Compound; Symmetry; Case; Method; Remark; Result; experimental value
α-Ge; -; -; DFT-LDA; -; volume per atom 21.9 A^3/atom; volume 22.63 Å³/atom (diffraction)
RuCuAl4 intermetallic; P4/nmm; -; DFT (PBE); -; "unit cell dimension a 4.135 Å; cell parameter along the c axis 11.64 Å; density ρ 4.550 g/cm³; mean nearest-neighbor separation 2.521 Å; separation of the closest pair of atoms 2.506 Å"; -
NaYF4 (sodium yttrium fluoride); R-3m; (11-20) facet, 5.9 Å film; PBE0@PBE; -; E_vac − E_CBM 1.42 eV; -
Cd1 Hg1 S1 Te1; P-4m2; neutral missing tellurium atom (next to 4 Hg), 32-atom cell, from the pure elements; DFT (PBE); -; defect formation enthalpy ΔH_f 0.96 eV; -
Zn2PBr; R3m; sheet, 2 layers; PET-OMAD-S+D3(BJ) (machine-learned potential); -; cleavage energy E_cl 0.46 J/m²; -
Cu2Sb; -; (100) film, about 8 Å thick, with Au for the outermost Cu; DFT-LDA; -; work function Φ 4.75 eV; -
B1 N1 O2; Pmm2; -; SevenNet-0+D3(BJ) (machine-learned potential); -; formation energy per atom -0.76 eV atom⁻¹; -
Ti2CSi; Pmn21; (100) surface, 7.5 Å film; DFT (PBE); -; "mean nearest-neighbor separation 2.111 Å; height difference between the highest and lowest nuclei in the film 5.976 Å; separation of the closest pair of atoms 1.931 Å"; -
YNi2Pt3 intermetallic; Cmmm; -; vdW-DF-cx; doubtful: it includes the strain energy of another functional's geometry; excess enthalpy over a mechanical mixture of P6/mmm YNi5 and P6/mmm YPt5 -79.72 meV atom⁻¹; -
chalcopyrite CuGaTe2 (110); -; 4.3 Å film; DFT (PBE); -; E_vac − E_CBM 3.79 eV; -
Mo2S3Se; P21/m; -; DFT-LDA; -; calculated E_gap 0.73 eV; Mo2S3Se (alloy, P63/mmc): optical gap 1.79 eV (1 layer, photoluminescence)
Mo1 S2 Se2 W1; P3m1; substitutional bromine impurity at the sulfur site (site 2 of 4), 1 in 12; rVV10; doubtful; "net spin magnetisation per cell 0.375 μ_B; largest local spin magnetic moment μ_spin 0.069 μ_B"; -
2H-CuAlO2 (11-20); -; 7.1 Å film; DFT (PBEsol); -; E_vac − E_CBM 3.18 eV; -
Ru; Fm-3m; (111) surface, 6.5 Å film; DFT (PBEsol); -; "mean nearest-neighbor separation 2.600 Å; height difference between the highest and lowest nuclei in the film 4.194 Å; separation of the closest pair of atoms 2.600 Å"; -
TaWSe4 (tantalum tungsten selenide); P-6m2; neutral missing tantalum atom, 24-atom cell, from the pure elements; DFT-LDA; doubtful: it includes the strain energy of another functional's geometry; defect formation enthalpy ΔH_f 3.92 eV; -
RuNbO4 (ruthenium niobium oxide); Cmmm; -; HSE03; -; calculated E_gap 0.00 eV; -